Task: estimate the DFT-PBE result for Ti₂CuAl (space group I4/mmm).
Answer: electronic density of states near the Fermi level (within about 0.2 eV) 1.166 states/eV per atom and mean Fermi velocity ⟨v_F⟩ 3.211 10⁵ m/s

Q: What does PET-OMAD-S (machine-learned potential) give for ordered ZnTe₀.₇₅Se₀.₂₅ (space group P4̄3m)?
A: The S-wave velocity of the polycrystalline material is 2.055 km/s and the θ_D from the mean sound velocity is 229.0 K.

Task: estimate the DFT-PBEsol result for AlBPSb (space group P3m1) (+1.6% uniaxial strain along [0001]).
Answer: Hill-averaged shear modulus G_H 58.55 GPa, VRH-averaged elastic modulus E 143.0 GPa, C11 179.6 GPa, C12 46.66 GPa and C13 27.19 GPa

Task: estimate the DFT-PBEsol result for MgCNi₃ (space group Pm3̄m) (-1% biaxial strain in the (001) plane).
Answer: ρ_0λ along c 10.88 10⁻¹⁶ Ω m², strain-induced change in total energy 2.644 meV per atom and average in-plane stress (tensile positive) -4.119 GPa

Q: What does r2SCAN+rVV10 give for In3Sn (space group I4/mmm) (remark: doubtful: it includes the strain energy of another functional's geometry)?
A: The ΔH_mix from the I4/mmm end members In and Sn is 4.872 meV per atom.

Task: estimate the MACE-MPA-0 (machine-learned potential) result for Ti2TaNbC4 (space group P4/mmm).
Answer: C44 183.1 GPa, polycrystalline Poisson's ratio ν (Hill average) 0.222, longitudinal wave speed c_L in a polycrystal 8.539 km/s, S-wave velocity of the polycrystalline material 5.105 km/s and θ_D from the mean sound velocity 762.3 K

Q: What does DFT-PBEsol give for MgGeN₂ (space group R3̄m)?
A: The minimum optical phonon frequency ω_min at the Γ point (imaginary modes negative) is 213.6 1/cm.

Q: What does DFT-PBEsol give for antifluorite Li₂Se (-0.8% uniaxial strain along [001]) (remark: doubtful)?
A: The CBM effective mass is 0.37 m0.

Q: What does PET-OMAD-S (machine-learned potential) give for TaSiC2 (space group P-4m2) (remark: without LO-TO splitting)?
A: The highest optical phonon frequency at Γ is 779 1/cm.

Task: estimate the DFT-PBEsol result for TaP (space group P-6m2).
Answer: calculated density 11.37 g/cm^3, mean nearest-neighbor separation 2.518 Å, unit cell dimension a 3.283 Å, lattice parameter c 3.316 Å and ⟨d_NN⟩ (P site, 6-fold coordination) 2.518 Å
In the lab, TaP (NbAs type, I41md) shows a density of 10.9 g/cm³.

Task: estimate the PET-OMAD-S (machine-learned potential) result for zircon LuVO₄.
Answer: mean atomic volume 12.9 Å^3/atom
When LuVO4 (I41/amd) is measured, the volume is 12.80 Å³/atom (298 K, diffraction).

Task: estimate the MACE-MPA-0 (machine-learned potential) result for BeCdSSe (space group P3m1) (-2.25% biaxial strain in the (0001) plane, other dimensions held).
Answer: strain-induced change in total energy 7.685 meV per atom and average in-plane stress (tensile positive) -2.641 GPa

Task: estimate the DFT-PBEsol result for SrSn2Si2 (space group P-3m1).
Answer: E_f -0.16 eV per atom

Task: estimate the DFT-PBEsol result for B2 CoAl (space group Pm3̄m) (+1.5% biaxial strain in the (111) plane).
Answer: ρ_ph(300 K) in the ab plane 4.154 μΩ·cm, c-axis resistivity due to electron-phonon scattering at 300 K 4.022 μΩ·cm, EPC constant λ 0.067 and electron mean free path at 300 K 59.42 nm
Experiment gives unstrained CoAl (Pm-3m) a resistivity of 14 μΩ cm (295 K). Experiment gives unstrained CoAl (Pm-3m) a resistivity of 16.6 μΩ cm.

Q: What does DFT-PBEsol give for rutile PbO₂ (at 1.5 GPa)?
A: The minimum optical phonon frequency ω_min at the Γ point (imaginary modes negative) is -37.41 1/cm.

Q: What does DFT-PBEsol give for T2-MgAl₂C₂?
A: The minimum optical phonon frequency ω_min at the Γ point (imaginary modes negative) is 220.7 1/cm, the direction-averaged lattice contribution to the thermal conductivity at 300 K is 18.00 W m⁻¹ K⁻¹, the κ_L perpendicular to c at 300 K is 19.99 W m⁻¹ K⁻¹, the κ_L along the c axis at 300 K is 14.01 W m⁻¹ K⁻¹ and the Tr(κ_L)/3 at 300 K with zero isotopic mass variance is 18.47 W m⁻¹ K⁻¹.